DFT results

SrCaAuP (F-43m, #216) by N12-SX (remark: without LO-TO splitting) => highest-frequency Γ mode without LO–TO splitting 169 cm⁻¹
SnTaNbO6 (Cm, #8), -1% biaxial strain in the (001) plane by DFT-PBEsol (remark: without LO-TO splitting) => highest-frequency Γ mode without LO–TO splitting 809 cm⁻¹
Rh2PtIn (P4/mmm, #123) by N12 (remark: without LO-TO splitting) => highest-frequency Γ mode without LO–TO splitting 213 cm⁻¹
GdScO3 (Pnma, #62) by HISS (remark: without LO-TO splitting) => highest-frequency Γ mode without LO–TO splitting 689 cm⁻¹; vs observed: highest zone-centre phonon 669 cm⁻¹ (single crystal, polarized Raman scattering at room temperature)
Ba3Bi4O9 (R32) by DFT-r2SCAN (remark: without LO-TO splitting) => highest-frequency Γ mode without LO–TO splitting 625 cm⁻¹
Zn2TiGeO6 (R3, #146) by DFT-r2SCAN (remark: without LO-TO splitting) => highest-frequency Γ mode without LO–TO splitting 768 cm⁻¹
Rb2CaZnF6 (Fm-3m), on the lattice of Rb2CaCdF6 by DFT-PBEsol (remark: without LO-TO splitting) => highest-frequency Γ mode without LO–TO splitting 406 cm⁻¹
TiNbAl6 (Cmmm, #65) by DFT-PBEsol (remark: without LO-TO splitting) => highest-frequency Γ mode without LO–TO splitting 385 cm⁻¹
ordered Zn0.25Hg0.75Te (R3m, #160) by Stillinger-Weber (force field) (remark: without LO-TO splitting) => highest-frequency Γ mode without LO–TO splitting 262 cm⁻¹
Sr4As2O (I4mm, #107) by DFT-PBEsol (remark: without LO-TO splitting) => highest-frequency Γ mode without LO–TO splitting 353 cm⁻¹
TiPt2Se4Te2 (P-3m1, #164) by rVV10 (remark: without LO-TO splitting) => highest-frequency Γ mode without LO–TO splitting 248 cm⁻¹
LiRuF6 (P312, #149), -1.2% biaxial strain in the (0001) plane by SevenNet-l3i5+D3(BJ) (machine-learned potential) (remark: without LO-TO splitting) => highest-frequency Γ mode without LO–TO splitting 623 cm⁻¹
InAl2GaBAs5 (Cm, #8) by DFT-r2SCAN (remark: without LO-TO splitting) => highest-frequency Γ mode without LO–TO splitting 586 cm⁻¹
Al3NPAs (Imm2, #44), at 7.5 GPa by DFT-PBEsol (remark: without LO-TO splitting) => highest-frequency Γ mode without LO–TO splitting 572 cm⁻¹
Pt3AuAl8 (Pm-3m, #221) by MACE-MPA-0 (machine-learned potential) (remark: without LO-TO splitting) => highest-frequency Γ mode without LO–TO splitting 303 cm⁻¹
SnTiO3 (P21/m) by DFT-PBEsol (remark: without LO-TO splitting) => highest-frequency Γ mode without LO–TO splitting 768 cm⁻¹; vs observed: SnTiO3 (R-3): highest zone-centre phonon 706 cm⁻¹ (powder, 300 K, Raman)
LiSO3F (C2/m, #12), +0.75% biaxial strain in the (001) plane by r2SCAN+D3(BJ) (remark: without LO-TO splitting) => highest-frequency Γ mode without LO–TO splitting 1341 cm⁻¹
MgCaO2 (R3m, #160), at 4 GPa by r2SCAN+D4 (remark: without LO-TO splitting) => highest-frequency Γ mode without LO–TO splitting 590 cm⁻¹
InAlO3 (R-3, #148) by PET-OMat-S (machine-learned potential) (remark: without LO-TO splitting) => highest-frequency Γ mode without LO–TO splitting 650 cm⁻¹
InScB2Sb4 (I-42m) by MACE-MPA-0 (machine-learned potential) (remark: doubtful: it relaxed to a cell whose proportions differ from the given one's by over 8%; without LO-TO splitting) => highest-frequency Γ mode without LO–TO splitting 437 cm⁻¹
KHf2N3 (P-3m1, #164) by PET-OMat-S (machine-learned potential) (remark: without LO-TO splitting) => highest-frequency Γ mode without LO–TO splitting 613 cm⁻¹
L12 MnNi3, +1.6% biaxial strain in the (001) plane by DFT-PBEsol (remark: without LO-TO splitting) => highest-frequency Γ mode without LO–TO splitting 297 cm⁻¹
Hf2SnS6 (P-3m1, #164), at 0.5 GPa by HSE06+D3 (remark: without LO-TO splitting) => highest-frequency Γ mode without LO–TO splitting 374 cm⁻¹
ScTa5 (P-62m, #189) by DFT-PBEsol (remark: without LO-TO splitting) => highest-frequency Γ mode without LO–TO splitting 211 cm⁻¹